Calculated properties

| Crystal | Space group | Case | Method | Result | experimental value |
|---|---|---|---|---|---|
| RbTlBr3 | R-3, no. 148 | - | HSE | calculated largest gap near EF 1.766 eV; calculated energy separation between the highest filled and lowest empty states 1.630 eV | - |
| NaCuZrS3 | Cmcm, no. 63 | - | Hartree-Fock | calculated largest gap near EF 8.343 eV; calculated energy separation between the highest filled and lowest empty states 8.343 eV | band gap 1.4 eV (powder, diffuse reflectance) |
| Ga2Te5 | I4/m, no. 87 | Pb_Ga, substitution level 1/16 | LDA | calculated largest gap near EF 0.441 eV; calculated energy separation between the highest filled and lowest empty states 0.000 eV | Ga2Te5 (I4/m): smallest direct gap 1.36 eV (film, optical absorption corrected for scattering) |
| 2H-GaS | - | Pb_S, substitution level 1/16 | HSE06+D3(BJ) | calculated largest gap near EF 0.324 eV; calculated energy separation between the highest filled and lowest empty states 0.000 eV | undoped GaS (2H beta layered hexagonal, P63/mmc): band gap 2.58 eV (300 K, optical absorption) |
| CoAsS | P213 | P substituting for S, 12.5% P | TPSS | calculated largest gap near EF 0.688 eV; calculated energy separation between the highest filled and lowest empty states 0.000 eV | undoped CoAsS (cobaltite, Pca21): band gap 0.6 eV (298 K) |
| Y2Sc3In2N7 | R3m, no. 160 | - | HSE | calculated largest gap near EF 1.691 eV; calculated energy separation between the highest filled and lowest empty states 1.691 eV | - |
| Tl2BiAsTe4 | P2/m, no. 10 | Ge_As, substitution level 1/4 | HSE | calculated largest gap near EF 0.516 eV; calculated energy separation between the highest filled and lowest empty states 0.000 eV | - |
| α-WO3 | P4/nmm, no. 129 | Fe_W, 25% Fe-doped | HSE | calculated largest gap near EF 0.506 eV; calculated energy separation between the highest filled and lowest empty states 0.506 eV; total spin magnetic moment of the cell 4 μ_B; maximum atom-resolved spin moment 1.883 μ_B | undoped WO3 (phase not stated): band gap 2.7 eV (indirect, approximate) |
| MgMnHfSe4 | Imma | - | r²SCAN+rVV10 | calculated largest gap near EF 0.223 eV; calculated energy separation between the highest filled and lowest empty states 0.223 eV | - |
| In4AlP2As3 | P1, no. 1 | neutral P_In (site 3 of 4), supercell size: 30 atoms | HSE | calculated largest gap near EF 0.571 eV; calculated energy separation between the highest filled and lowest empty states 0.571 eV | - |
| Mg2AgInS4 | Cm, no. 8 | neutral V_S (next to 1 Ag, 2 In and 1 Mg), supercell size: 32 atoms | HSE | calculated largest gap near EF 1.164 eV; calculated energy separation between the highest filled and lowest empty states 1.164 eV | - |
| Cs2Li2HfSe4 | C222 | neutral Hf interstitial, 36-atom cell | DD-RSH-CAM | calculated largest gap near EF 2.431 eV; calculated energy separation between the highest filled and lowest empty states 1.649 eV | - |
| CdHg3Zn2S6 | Cm | - | r²SCAN | calculated largest gap near EF 0.747 eV; calculated energy separation between the highest filled and lowest empty states 0.747 eV | - |
| Sr2OTe | P4/nmm, no. 129 | neutral V_Sr (10-fold site), supercell size: 32 atoms | DD-r²SCANH | calculated largest gap near EF 2.383 eV; calculated energy separation between the highest filled and lowest empty states 2.383 eV | - |
| Y2H2ClI3 | P3m1, no. 156 | neutral V_H (site 1 of 2), supercell size: 32 atoms | HSE06+D3 | calculated largest gap near EF 1.959 eV; calculated energy separation between the highest filled and lowest empty states 1.183 eV; total spin magnetic moment of the cell 1 μ_B; maximum atom-resolved spin moment 0.169 μ_B | - |
| hexagonal Ga2S3 | - | - | r²SCAN+D4 | calculated largest gap near EF 2.308 eV; calculated energy separation between the highest filled and lowest empty states 2.308 eV | Ga2S3 (monoclinic, Cc): band gap 3.05 eV (single crystal, 300 K, thermoreflectance) |